Simulation summary

Crystal  Space group  Case  Functional  Remark  Result  measured
Ca3AlO  Pm-3m  -  r²SCAN  -  DOS within ~0.4 eV of E$_{F}$ 0.520 states/eV per atom  -
FeO  Cmc2$_{1}$, No. 36  lattice fixed to that of CoO  AM05  -  DOS within ~0.4 eV of E$_{F}$ 1.194 states/eV per atom; largest local spin magnetic moment μ$_{spin}$ 3.372 μB  FeO (Fm-3m): ordered moment 4.03 μB (for Fe, for the composition Fe₀.₉₉O, at 8 K, by neutron diffraction, on a powder)
LaMgPt$_{2}$Sc$_{2}$  C2/m, No. 12  -  HSE12s  -  DOS within ~0.4 eV of E$_{F}$ 0.640 states/eV per atom  -
Pt5Sn  C2/m  -  optB88-vdW  -  DOS within ~0.4 eV of E$_{F}$ 0.796 states/eV per atom  -
rock-salt NiO  -  -  LDA (VWN)  not the ground state  DOS within ~0.4 eV of E$_{F}$ 1.083 states/eV per atom; largest local spin magnetic moment μ$_{spin}$ 0.000 μB  ordered moment 1.81 μB (single crystal, for Ni, spin moment gS, neutron diffraction)
ZrTiSe5S  Pm  -  GFN1-xTB (tight binding)  -  DOS within ~0.4 eV of E$_{F}$ 0.503 states/eV per atom; maximum zone-centre vibrational frequency of the computational cell 360.9 cm-1  -
TiW5Al2C4  P3m1  -  mBEEF  -  DOS within ~0.4 eV of E$_{F}$ 0.587 states/eV per atom  -
AlFe$_{6}$GaSi$_{4}$  I4/mmm, No. 139  -  rMGGAC  -  DOS within ~0.4 eV of E$_{F}$ 0.534 states/eV per atom  -
C$_{2}$Pd  Pa-3, No. 205  -  DFT-LDA  -  DOS within ~0.4 eV of E$_{F}$ 0.318 states/eV per atom  -
MoN$_{6}$Zr$_{5}$  P-6m2, No. 187  -  r²SCAN+SOC  -  DOS within ~0.4 eV of E$_{F}$ 0.410 states/eV per atom  -
La$_{3}$O$_{12}$Si$_{2}$Y$_{2}$  C2/m, No. 12  -  HSE  -  DOS within ~0.4 eV of E$_{F}$ 0.316 states/eV per atom  -
CGe$_{3}$Ta  Pm-3m, No. 221  -  GGA-PBEsol  -  DOS within ~0.4 eV of E$_{F}$ 0.759 states/eV per atom; maximum zone-centre vibrational frequency of the computational cell 380.5 cm-1  -
CsCl-type AlRu  -  -  LAK  -  DOS within ~0.4 eV of E$_{F}$ 0.742 states/eV per atom  -
CuAg3In2  P1  -  GGA-PBEsol  -  DOS within ~0.4 eV of E$_{F}$ 0.277 states/eV per atom; Voigt–Reuss–Hill shear modulus 27.43 GPa; VRH-averaged elastic modulus E 75.40 GPa; maximum zone-centre vibrational frequency of the computational cell 179.8 cm-1; mixing energy relative to Ag$_{2}$In and Cu$_{2}$In in the C2/c structure 30.46 meV per atom; ν$_{H}$ 0.374  -
InNSc$_{2}$Y  P4/mmm, No. 123  -  MS-B86bl  -  DOS within ~0.4 eV of E$_{F}$ 0.493 states/eV per atom  -
Ga6N2P3As  P3m1  -  r²SCAN+rVV10+SOC  -  DOS within ~0.4 eV of E$_{F}$ 0.047 states/eV per atom  -
pyrite-type SiP2  Pa-3  -  HSE12s  -  DOS within ~0.4 eV of E$_{F}$ 0.080 states/eV per atom  -
Au$_{3}$Cu$_{3}$Hf$_{3}$Ti$_{2}$Zr  Cmm2, No. 35  [001] axis strained uniaxially by +2.4%  HSE  -  DOS within ~0.4 eV of E$_{F}$ 0.432 states/eV per atom; energy relative to the unstrained structure 3.525 meV per atom; σ (uniaxial, tension positive) 2.604 GPa  -
Al$_{4}$Nb$_{3}$Ti$_{3}$W$_{2}$  I4/mmm, No. 139  -  r²SCAN-L  -  DOS within ~0.4 eV of E$_{F}$ 0.721 states/eV per atom; mixing energy relative to Ti$_{3}$WAl$_{2}$ and Nb$_{3}$WAl$_{2}$ in the P4/mmm structure -7.597 meV per atom  -
Hf2MoC3  C2/m  -  GGA-PBEsol  -  DOS within ~0.4 eV of E$_{F}$ 0.248 states/eV per atom; maximum zone-centre vibrational frequency of the computational cell 689.8 cm-1  -
MoSSe  Pnma  on the lattice of ZrSSe  HSE  -  DOS within ~0.4 eV of E$_{F}$ 0.483 states/eV per atom  -
CaMgAu2Al  F222  -  WC  -  DOS within ~0.4 eV of E$_{F}$ 0.455 states/eV per atom  -
NbSi$_{8}$W$_{3}$  Pmmm, No. 47  -  r²SCAN  -  DOS within ~0.4 eV of E$_{F}$ 0.206 states/eV per atom  -
BiCs$_{2}$N$_{2}$Sb  Cm, No. 8  -  revTPSS  -  DOS within ~0.4 eV of E$_{F}$ 0.626 states/eV per atom  -
antiperovskite CCo$_{3}$Mg  Pm-3m, No. 221  -  HSE  doubtful: the cells may be in different spin or electronic states, so their differences needn't come from the stated change  DOS within ~0.4 eV of E$_{F}$ 0.490 states/eV per atom  -
Au4Ag2ZnCd  I4/mmm  -  r²SCAN+rVV10  -  DOS within ~0.4 eV of E$_{F}$ 0.273 states/eV per atom  -
Ga3In2Bi3Sb2  C2  -  PBEsol+D3(BJ)  -  DOS within ~0.4 eV of E$_{F}$ 0.079 states/eV per atom  -
Ge$_{3}$SSe$_{2}$Y$_{6}$  C2/m, No. 12  ε$_{biax}$ = -0.75% in the (001) plane  r²SCAN  -  DOS within ~0.4 eV of E$_{F}$ 0.223 states/eV per atom; energy relative to the unstrained structure 1.261 meV per atom; direction-averaged in-plane stress σ$_{ip}$ (positive for tension) -1.044 GPa  -
NbO$_{2}$  R3m, No. 160  -  vdW-DF2  -  DOS within ~0.4 eV of E$_{F}$ 0.638 states/eV per atom  -
AlInN$_{2}$Ti$_{6}$  Fm-3m, No. 225  -  r²SCAN  -  DOS within ~0.4 eV of E$_{F}$ 1.056 states/eV per atom; maximum zone-centre vibrational frequency of the computational cell 604.0 cm-1; mixing energy relative to Ti$_{3}$InN and Ti$_{3}$AlN in the Pm-3m structure 6.949 meV per atom  -
ZrNb2WS8  P3m1  -  optPBE-vdW  -  DOS within ~0.4 eV of E$_{F}$ 0.463 states/eV per atom  -
Ag$_{2}$PbS$_{3}$  Cmc2$_{1}$, No. 36  lattice fixed to that of Ag$_{2}$GeS$_{3}$  GGA-PBEsol  -  DOS within ~0.4 eV of E$_{F}$ 0.620 states/eV per atom  -